MnFe in Pm-3m by r2SCAN (remark: doubtful: it includes the strain energy of another functional's geometry) => heat of formation 0.3 eV/atom
ZnMgSrBaSi$_2$ in Pm, m/n superlattice, m = 2, n = 2 by r2SCAN => atomic volume 26 Å3/atom
Ba$_2$KRbP$_2$ in P$\bar{4}$m2, m/n superlattice, m = 1, n = 1 by PET-OMat-S (machine-learned potential) => heat of formation -0.6 eV/atom
Sn$_4$Ca$_2$Se$_3$S$_3$ in P2/c, m/n superlattice, m = 2, n = 2 by HSE06 => ρ 4.748 g/cm3, average nearest-neighbor distance ⟨d$_{NN}$⟩ 2.896 Å, unit-cell edge length a 10.29 Å, lattice parameter b 8.348 Å, unit cell dimension c 7.233 Å, interaxial angle β in the conventional cell 90.13 deg
Zr$_2$SrBaAs$_4$ in P$\bar{6}$m2, m/n superlattice, m = 1, n = 1 by TM => mean density of states in a window of roughly ±0.4 eV centred on E$_F$ 0.215 states/eV per atom
FeMnWMoV$_4$ in Pm, m/n superlattice, m = 2, n = 2 by PBEsol => Mo–neighbour distance averaged over the 14 closest atoms 2.751 Å, W–neighbour distance averaged over the 14 closest atoms 2.759 Å
cubic CaGeO$_3$ perovskite by PBEsol => effective mass of electrons 0.20 m_e
Ni$_2$Fe in P$\bar{3}$m1 by EAM (force field) => atomic volume 11 Å3/atom
KCs$_5$SbAs in P3m1, m/n superlattice, m = 2, n = 2 by r2SCAN => heat of formation -0.5 eV/atom
β-MoZnO$_4$ by HSE06 => calculated band gap E$_g$ 3.5 eV [measured: optical gap = 3.17 eV (at an unstated temperature, by optical absorption, on a powder of microcrystals)]
AsTeS2 in P1 by PBEsol => unit-cell edge length a 4.665 Å, lattice parameter b 5.922 Å, unit cell dimension c 8.539 Å, ρ 3.970 g/cm3, average nearest-neighbor distance ⟨d$_{NN}$⟩ 2.315 Å, As–neighbour distance averaged over the 3 closest atoms 2.292 Å
InSb$_2$Se, 2D sheet, bilayer, 180° twist, Sb on top of Se by r2SCAN+D4 (remark: doubtful) => interlayer binding energy E$_b$ of the two sheets 0.259 J m-2
Al$_6$TiZr in I4mm, m/n superlattice, m = 1, n = 1 by WC (remark: doubtful: it includes the strain energy of another functional's geometry) => heat of formation -0.5 eV/atom
Ag$_2$Pd$_3$Sb in Cmmm by PBEsol (remark: doubtful: it relaxed to a cell whose proportions differ from the given one's by over 8%) => atomic volume 16 Å3/atom
Cu$_2$KRbC$_4$ in P$\bar{4}$m2, m/n superlattice, m = 1, n = 1 by HSE06 (remark: doubtful) => orientationally averaged effective hole mass (harmonic average) 1.250 m_e
Co$_2$FeSi in Fm$\bar{3}$m by HISS => calculated band gap E$_g$ 0.0 eV